Simulation summary

r2SCANh+SOC gives Y4S4TeSe (C2/m) a computed band-gap energy of 2.7 eV. WC gives LaCu3B (Pm-3m) a computed band-gap energy of 0.0 eV. HISS gives WNb2Mo3 (P4/mmm) a computed band-gap energy of 0.0 eV. HSE06 predicts that Al2ScPd3 (P4/mmm) has a computed band-gap energy of 0.0 eV. When unstrained RuAl (Pm-3m) is measured, the band gap is 0 eV (metallic, no gap). HSE06 predicts that B2 ruthenium aluminide (-0.75% (110) biaxial strain) has a computed band-gap energy of 0.0 eV. HSE06 gives Cd3SeS2 (Cmc21) a computed band-gap energy of 2.0 eV. r2SCAN0 predicts that SrMo2O4 (I41/amd) has a computed band-gap energy of 3.8 eV. GAM predicts that NaNiO2 (P21/c) (+4.5% shear strain between [100] and [010]) has a computed band-gap energy of 0.0 eV.